Calculations on Hg2ZnS3 (010) [Cmc2_1, No. 36] (3.5 Å film) with PBEsol yield a surface energy of 0.23 J/m².
With GAM, we obtain for a neutral Ge-on-I antisite (next to 1 Ge and 2 Sr) in a sheet of SrGe2I6 (27-atom cell) a net spin moment of the cell of 3 μB and a largest spin moment on one atom of 0.817 μB.
With r2SCAN, we obtain for Mg2Ga3AlO8 [C2/m, No. 12] a lattice constant a of 10.04 Å, a lattice constant b of 5.768 Å and a lattice constant c of 5.845 Å.
In the lab, undoped SiO2 (phase not stated) shows a band gap of 9.0 eV (indirect). With PBEsol, we obtain for Sn substituting for Si (site 1 of 2) in SiO2 [P212121] (6.25% Sn) a calculated widest gap near the Fermi level of 4.236 eV and a calculated gap between filled and empty levels of 4.236 eV.
Calculations on YCo4Sn2Ge4 [I-42m, No. 121] with PBEsol yield a density of states within about 0.4 eV of the Fermi level of 0.518 states/eV per atom, a shear modulus (Hill average) of 68.30 GPa, a Young's modulus (Hill average) of 175.6 GPa, an elastic constant C11 of 254.6 GPa, an elastic constant C12 of 59.23 GPa and an elastic constant C13 of 89.44 GPa.
With PET-OMat-S (machine-learned potential), we obtain for a neutral gallium antisite on the copper site in Hf2FeIr2CuGa2 [P-4m2, No. 115] (32-atom cell, from the pure elements) a formation energy of 0.53 eV.
Calculations on gallium substituting for aluminum (site 6 of 6) in PtNiCu2Al6 [P3m1, No. 156] (1 in 24) with PBEsol yield a substitution energy of 0.30 eV.
With r²SCAN+rVV10+SOC, we obtain for a two-dimensional structure of alpha-ruthenium triiodide [R-3, No. 148] (5 layers) a calculated band gap of 0.00 eV.
With r2SCAN, we obtain for ZrPtGe (010) [Pnma, No. 62] (7.9 Å film) a work function of 4.39 eV.
Calculations on Y6BSe3S2 [C2/m, No. 12] with rev-vdW-DF2 yield a density of states within about 0.4 eV of the Fermi level of 0.347 states/eV per atom.
Calculations on VMnAl2 (110) [F-43m, No. 216] (16.6 Å film) with PBEsol (remark: doubtful) yield a surface energy of 2.22 J/m².
When HoVO4 (I41/amd) is measured, the volume is 12.98 Å³/atom (diffraction). With PBEsol, we obtain for scheelite holmium vanadate a volume of 11.6 Å³ per atom.
Calculations on a two-dimensional structure of CdSbO2F [P2_1/m, No. 11] (1 layer) with HSE06+D3 yield a calculated band gap of 3.47 eV.
With r²SCAN+D3(BJ), we obtain for a neutral vacancy on the radium sublattice in Ra2LaOsO6 [Fm-3m, No. 225] (30-atom cell) (remark: not the ground state) a net spin moment of the cell of 7 μB and a largest spin moment on one atom of 1.407 μB.
With HSE06, we obtain for a neutral Ni-on-Co antisite (site 1 of 2) in FeCo2NiSe6 [R3] (30-atom cell) a density of states within about 0.4 eV of the Fermi level of 0.282 states/eV per atom.
With TM, we obtain for Li2Ti2Pt2AlGa [P4mm, No. 99] (remark: doubtful: it includes the strain energy of another functional's geometry) an energy of mixing from LiTiPtGa and LiTiPtAl in the P4/nmm structure of 1.808 meV/atom.
With PBEsol, we obtain for CoPt2Ni4 [P-1] a net magnetic moment of 0.73 μB per atom.
With HSE06, we obtain for a sheet of Mo2Te3Se (remark: doubtful) an electron affinity of 3.49 eV.
As measured, Ta (Im-3m) has a work function of 4.25 eV (thermionic). Calculations on the (0001) surface plane of elemental tantalum (Ta) [P6_3/mmc, No. 194] (9.3 Å film) with r2SCAN yield a work function of 3.28 eV.
With mBEEF, we obtain for Bi2Sb4S2Te7 [P3m1, No. 156] a calculated widest gap near the Fermi level of 0.227 eV and a calculated gap between filled and empty levels of 0.227 eV.
Calculations on a neutral La vacancy in BaLaPd2As2 [P-3m1] (24-atom cell) with r2SCAN yield a mean outward shift of the defect site's first shell of neighbours of -0.013 Å and a largest shift of a host atom of 0.039 Å.
Calculations on RbKC2 [Pnma, No. 62] with r²SCAN+D3(BJ)-ATM yield a volume of 24.8 Å³ per atom.
Calculations on the (110) surface of Ti4Co5Ag [P4/mmm] (4.2 Å film) with PBEsol yield a calculated band gap of 0.00 eV.
Experimentally, Mn2Ga5 (P4/mbm) has an ordered moment of 1.777 μB (for Mn, neutron diffraction). Calculations on Mn2Ga5 [P4/mbm, No. 127] with r2SCAN yield a density of states within about 0.4 eV of the Fermi level of 0.372 states/eV per atom, a spin polarisation near the Fermi level of 9.11 % and a largest spin moment on one atom of 2.940 μB.
Calculations on titanium substituting for lead in lead diselenide (PbSe2) [I4/mcm, No. 140] (1 in 8) with SevenNet-0 (machine-learned potential) yield a substitution energy of -1.36 eV.
Calculations on the (110) surface of NbIr5Ga4 [P4/mmm] (6.2 Å film) with r2SCAN yield a mean distance to the nearest neighbour of 2.557 Å, a distance between the film's outermost nuclei of 4.704 Å and a shortest distance between two atoms of 2.470 Å.
With r2SCAN, we obtain for Sc2Fe3Al [P6_3/mmc, No. 194] a density of states within about 0.4 eV of the Fermi level of 0.844 states/eV per atom, a spin polarisation near the Fermi level of -37.42 % and a largest spin moment on one atom of 2.373 μB.
Calculations on sodium substituting for lead (site 1 of 2) in trilead tetraoxide (Pb3O4) [Pbam, No. 55] (1 in 12) with MACE-MPA-0 (machine-learned potential) (remark: doubtful: it relaxed to a cell whose proportions differ from the given one's by over 8%) yield a substitution energy of 1.66 eV.
Calculations on HfCoGe [P-62m, No. 189] with PBEsol yield a volume of 14.7 Å³ per atom.
With PBEsol, we obtain for Ba3Au4 (100) [Immm, No. 71] (10.9 Å film) a calculated band gap of 0.00 eV.
With PBEsol, we obtain for RbK5As2 [P3m1, No. 156] a lowest optical phonon at the zone centre (negative if imaginary) of 43.31 cm⁻¹.
Calculations on a neutral vacancy on the germanium sublattice in Nb4B2SnGe [P-6m2, No. 187] (32-atom cell, from the pure elements) with r2SCAN yield a formation energy of 2.39 eV.